{"formula": "Tl2TeI6", "sg": "P21/c", "case": "on the r2SCAN+rVV10 structure", "xc": "G0W0 from r²SCAN", "theoretical min. direct gap [eV]": 2.56, "expt.": "optical gap = 1.47 eV (optical)"}
{"formula": "tolbachite (CuCl₂)", "xc": "r2SCAN meta-GGA", "remark": "in its own antiferromagnetic order", "magnetic moment [μB/atom]": 0.00}
{"formula": "perovskite CsCaCl₃", "xc": "DFT (PBE)", "length of lattice vector a [Å]": 5.461, "expt.": "a = 5.396 Å (perovskite)"}
{"formula": "Bi₆Cu₃S₁₀I", "sg": "Pnma, No. 62", "xc": "r²SCAN+D3", "formation energy per atom [eV atom⁻¹]": -0.40}